Calculated properties

[HSE06] Zn3Hg2Se2Te3 (Imm2): calculated band gap = 0.81 eV
[HSEsol] Nb4W3Mo4, (110) film, ca. 9 Å thick, in the ordered crystal's own setting, outermost W sites occupied by Co: calculated band gap = 0.00 eV
[HSE06] Ti5Ru6Sb(001) surface (Immm), t_film = 6.5 Å: calculated band gap = 0.00 eV
[B1WC] Mg2ZnHgSe2Te2 (Amm2): calculated band gap = 1.71 eV
[SOGGA] ZrSnS2Te2 (Pm), sheet, 5 monolayers: calculated band gap = 0.00 eV
[HSE06] Hf4S (P2/c): calculated band gap = 0.00 eV
[HSE06] LaAl2Ge2, (11-20) film, about 8 Å thick, with Y for the outermost La: calculated band gap = 0.00 eV
[r2SCAN+rVV10] TiPd(110) surface (P4/mmm), t_film = 15.8 Å: calculated band gap = 0.00 eV
[TASK] CaIrB(100) surface (C2/m), t_film = 7.0 Å: calculated band gap = 0.00 eV
[HSE12] NiGaSnSiO6 (R3): calculated band gap = 0.00 eV
[vdW-DF3-opt2] CaGeO3 (calcium metagermanate) (R-3): calculated band gap = 3.86 eV
[r2SCAN] RhPt3Pd3 (R-3): calculated band gap = 0.00 eV
[r2SCAN] Ag3Cu (R-3m), (11-20) surface, 7.0 Å film: calculated band gap = 0.00 eV
[MS1] Ag3AuS2(010) surface (Ibam), t_film = 12.7 Å: calculated band gap = 1.48 eV
[HSE06] Sr2MgS3(10-10) surface (P-3m1), t_film = 7.0 Å: calculated band gap = 3.03 eV
[HSE06] InGa2Al3SbP5 (R3): calculated band gap = 1.97 eV
[HISS+SOC] CdZn2Se2Te(11-20) surface (P3m1), t_film = 8.4 Å: calculated band gap = 2.69 eV
[HSE06] V5Pd(100) surface (C2/m), t_film = 8.9 Å: calculated band gap = 0.00 eV
[HISS+SOC] Zr3Au(110) surface (P4/mmm), t_film = 6.8 Å: calculated band gap = 0.00 eV; vs experiment: bulk Zr3Au (Pm-3n): band gap 0 eV (a metal, no gap)
[HSE03] WCoNi2(100) surface (I4/mmm), t_film = 7.0 Å: calculated band gap = 0.00 eV
[HSE06] RuCo3NiAg3 (P1): calculated band gap = 0.00 eV
[HSE06] Co5GeSi4 (P4/m), (110) surface, 13.6 Å film: calculated band gap = 0.00 eV
[HISS] D022 MoNi3 (I4/mmm), (100) surface, 5.3 Å film: calculated band gap = 0.00 eV
[HSE06] LiAlSe2 (lithium aluminum diselenide) (I-42d), (110) face, t_film = 10.3 Å: calculated band gap = 3.63 eV; vs experiment: bulk LiAlSe2 (Pna21): band gap 3.6 eV (powder, optical band gap)